Computed values

tetragonal Tl2CdGeTe4 [I-42m, no. 121], -2% uniaxial strain along [001]
functional: PBEsol
remark: without LO-TO splitting
highest zone-center phonon: 213 cm⁻¹

anatase TiO2 [I41/amd]
functional: PBEsol
remark: without LO-TO splitting
highest zone-center phonon: 618 cm⁻¹
measured: highest zone-centre phonon = 639 cm⁻¹ (anatase, powder, Raman)

lonsdaleite germanium, +1.5% biaxial strain in the (0001) plane
functional: SevenNet-l3i5 (machine-learned potential)
remark: without LO-TO splitting
highest zone-center phonon: 216 cm⁻¹
measured: unstrained Ge (4-layer polytype, P63/mmc): highest zone-centre phonon = 299 cm⁻¹ (powder, Raman)

orthorhombic Rb2Pd3Te4 [Fddd, no. 70]
functional: PET-MAD-S 1.6 (machine-learned potential)
remark: without LO-TO splitting
highest zone-center phonon: 199 cm⁻¹

monoclinic Zn4S3Se [Pm, no. 6]
functional: r2SCAN
remark: without LO-TO splitting
highest zone-center phonon: 334 cm⁻¹

Sb2Se2Te, freestanding sheet, +3% biaxial strain in its plane
functional: SevenNet-0 (machine-learned potential)
remark: without LO-TO splitting
highest zone-center phonon: 160 cm⁻¹

monoclinic GeSi11 [C2, no. 5]
functional: Tersoff (force field)
remark: without LO-TO splitting
highest zone-center phonon: 533 cm⁻¹

orthorhombic MnCoB2 [Pmn21, no. 31]
functional: SevenNet-l3i5 (machine-learned potential)
remark: without LO-TO splitting
highest zone-center phonon: 647 cm⁻¹